First-principles data

With r2SCAN, we obtain for tavorite-type basic ferric sulfate (C2/c) a magnetic moment of 0.00 μB per atom.
Calculations on monoclinic AlBLi2S4 (P2_1) with PBE yield a density of 2.12 g/cm³ and a cohesive energy of 4.16 eV per atom.
Calculations on FeCrO3 (C2/m) with r2SCAN+U yield a largest local moment of 3.70 Bohr magnetons, a spontaneous magnetization of 0.00 T and an E(lowest non-FM order) − E(FM) of -152 meV per magnetic atom.
Calculations on tetragonal AlNNd2O3 (I4mm) with r2SCAN yield an average volume per atom of 12.3 Å³ per atom. Measurements on it find a volume of 12.28 Å³/atom (diffraction).
Calculations on cubic F2Hg3Te2 (I2_13) with r2SCAN yield a magnetic moment of 0.00 μB per atom.
Calculations on MnGeAs2 (I-42d) with PBE yield a largest local moment of 3.72 Bohr magnetons, a spontaneous magnetization of 0.00 T and an E(lowest non-FM order) − E(FM) of -173 meV per magnetic atom.
Calculations on monoclinic F3NaOTi (Cc) with r2SCAN yield a magnetic moment of 0.00 μB per atom.
Calculations on rhombohedral EuKS2 (R-3m) with PBE yield a formation energy from the elements of -1.63 eV per atom.
Calculations on NbRhSn (F-43m) with PBE yield an average volume per atom of 19.8 Å³ per atom. Measurements on NbRhSn (F-43m) find a volume of 19.21 Å³/atom (diffraction).
With HSEsol, we obtain for CsTlSn2Se6 (P-31m) a magnetic moment of 0.00 μB per atom.
With r2SCAN+U, we obtain for trigonal Ni2O6Te (P312) a density of 6.13 g/cm³ and a decomposition energy (negative if stable) of 72 meV atom⁻¹.
With PBEsol+DMFT at 600 K with a fixed double counting, paramagnetic, we obtain for AlC3Cr2Ti2 MAX phase (double counting: fixed, kelvin: 600) a calculated paramagnetic-phase band gap from dynamical mean-field theory of 0.0 eV, a m*/m_band (DMFT) of 1.6, a Sommerfeld coefficient γ per formula unit from DMFT of 19.9 mJ/(mol K²), a largest long-lived local moment of the paramagnet along a single axis from dynamical mean-field theory of 0.7 Bohr magnetons and a largest single-axis instantaneous local moment from dynamical mean-field theory of 2.07 Bohr magnetons.